Simulation summary

- monoclinic Ca₂O₃Ta (C2/m), in the unit cell of Ca₂VO₃: DFT (PBEsol) highest Γ-point phonon frequency of the simulation cell 494.1 1/cm
- monoclinic AgNaS₄Y₂ (Pm): PET-OMat-S (machine-learned potential) highest Γ-point phonon frequency of the simulation cell 300.1 1/cm
- Ni5AsTe2 (I4/mmm): r2SCAN+rVV10 mean density of states in a window of roughly ±0.2 eV centred on EF 0.669 states/eV per atom
- rhombohedral AlAs₃Ga₃Sb (R3m), +1.2% [0001]/[1-100] shear strain: DFT (r2SCAN) ⟨dNN⟩ 2.474 Å, minimum first-shell distance around Sb 2.565 Å, distance from Sb to its farthest first-shell neighbor 2.665 Å
- tetragonal FLi₂RbTe (P4/mmm): DFT (r2SCAN) volume per atom 23.6 Å3/atom
- diamond (C), ε_[111] = +2.4%, uniaxial: MS0 total energy per atom referenced to zero strain 11.89 meV/atom, applied uniaxial stress (σ > 0 for tension) 28.29 GPa
- orthorhombic MnPt₂ (Immm): DFT (r2SCAN) (remark: not the ground state) volume per atom 15.1 Å3/atom
- delafossite AlCuO₂ (R-3m): rigid-ion Morse (force field) volume per atom 9.8 Å3/atom; vs observed: volume = 10.04 Å³/atom (diffraction)